First-principles data

Hf2Sn2Te3SSe4, sheet by DFT (PBEsol) (remark: doubtful) -> work function 5.58 eV
Nb₄CN₃ in Pm-3m by DFT (PBE) -> energy of formation -1.04 eV/atom
MnP-type PdGe in Pnma, (010) surface, 3.6 Å film by DFT (PBE) (remark: doubtful: it includes the strain energy of another functional's geometry) -> surface energy 0.83 J/m2
TiSiO₄ in Cmmm, (0 1 0) surface plane, 15.9 Å thin film by hybrid DFT (HSE06) -> electron affinity 6.18 eV
ordered Ge₀.₂Si₀.₈ in Cm, neutral Si vacancy (site 7 of 8), 30-atom supercell by DFT (PBE) (remark: doubtful: the moment doesn't fit the electron count, so bands are partly filled on this k-mesh) -> net spin moment of the cell 0.517 μB, largest spin moment on one atom 0.107 μB
AsI₃ in P-31m by PBE+D3(BJ) -> volume 36.7 Å³/atom; vs expt.: AsI3 (R-3): volume = 40.19 Å³/atom (diffraction)
ordered Ta₀.₅Nb₀.₅Ru in P4/mmm, Zr-on-Ta substitution, 1 of 8 replaced by DFT (PBEsol) -> density of states within about 0.4 eV of the Fermi level 0.862 states/eV per atom
Ge₃SnSi₂N₈ in C2 by DFT (r2SCAN) -> mean electron mass 0.28 m_e
AlGa₂In₃P₆ in P3m1, neutral Al-on-In antisite (site 3 of 3), 36 atoms per supercell, pure elements as reference by PET-OMat-S+D3(BJ) (machine-learned potential) -> defect formation energy -0.94 eV
MoWS₂Se₂ in P-6m2 by PBE+D3(BJ) -> lattice constant a 3.211 Å, lattice constant c 12.46 Å
Bi₂Sb₂Se₃Te₃ in Cm by DFT (PBE) -> calculated band gap 0.66 eV
LuRbOS in R3m, (11-20) surface plane, 3.7 Å thin film by HSE06@PBE -> calculated smallest direct gap 3.822 eV
Ni₂P in P31m, neutral Ni vacancy (4-fold site), 27-atom supercell by DFT (LDA) -> density of states within about 0.4 eV of the Fermi level 0.578 states/eV per atom
Ge2SiN4 in P21/m, (010) surface, 6.1 Å film by DFT (PBE) -> ionization energy 6.15 eV
ZnMgSSe in P3m1, (11-20) surface plane, 4.0 Å thin film by DFT (PBE) -> surface energy 0.28 J/m2
NaLaTe2 in R-3m, (10-10) surface, 5.3 Å film by vdW-DF-C09 -> electron affinity 3.78 eV
B33 NiZr in Cmcm, Hf-on-Zr substitution, 1 of 12 replaced by optB88-vdW -> density of states within about 0.4 eV of the Fermi level 0.823 states/eV per atom
Th₃Si₂ in P4/mbm, (1 0 1) surface plane, 5.4 Å thin film by r2SCAN+SOC -> density of states within about 0.2 eV of the Fermi level 1.086 states/eV per atom
VSb2 in I4/mcm, (101) surface, 10.5 Å film by DFT (LDA) -> work function 4.50 eV
S-phase Al₂CuMg, (0 0 1) surface plane, 10.6 Å thin film by DFT (PBEsol) -> density of states within about 0.2 eV of the Fermi level 0.458 states/eV per atom
NiFe₂Ru in P4/mmm, (1 1 0) surface plane, 6.3 Å thin film by DFT (PBE) -> mean distance to the nearest neighbour 2.473 Å, distance between the film's outermost nuclei 4.333 Å, shortest distance between two atoms 2.401 Å
ZnSe in P4/nmm, free-standing 2D crystal, 2-layer by PBE+D3(BJ) -> electron affinity 3.78 eV; vs expt.: ZnSe (F-43m): electron affinity = 4.09 eV (300 K)
Al₂GaIn₃As₂Sb₄ in C2 by DFT (r2SCAN) -> mean distance from In to its 6 nearest neighbours 3.023 Å, mean distance from Ga to its 6 nearest neighbours 2.911 Å
TaV in Pm-3m by PET-OMat-S (machine-learned potential) -> volume 15.9 Å³/atom
pyrochlore Ti₂La₂O₇, Sn-on-Ti substitution, 1 of 8 replaced by DFT (PBEsol) -> substitution energy 4.11 eV
NiCoSi₄ in P4/mmm, Al-on-Si substitution, (001)-oriented, in-plane biaxial strain of -1%, 1 of 16 sites doped by DFT (PBEsol) -> density of states within about 0.4 eV of the Fermi level 0.216 states/eV per atom
AlBAs₂ in R3m, (11-20) surface plane, 9.3 Å thin film by SevenNet-l3i5 (machine-learned potential) -> surface energy 0.39 J/m2
Hf2N2S in P-3m1, C substituting for N, 16.7% C by vdW-DF-cx (remark: doubtful) -> net spin moment of the cell 0.101 μB, largest spin moment on one atom 0.046 μB
TaTiCN in R3m, (11-20) surface plane, 6.1 Å thin film by DFT (PBEsol) -> work function 3.93 eV
Ti4CN in Cmmm, (100) surface, 10.6 Å film by DFT (PBE) -> work function 3.61 eV
InGaSbBi in R3m by DFT (r2SCAN) -> density of states within about 0.4 eV of the Fermi level 0.085 states/eV per atom
Zn₅MgO₆ in P3m1, N-on-O substitution (site 1 of 6), 1 of 24 replaced by DFT (PBE) -> net spin moment of the cell 0.988 μB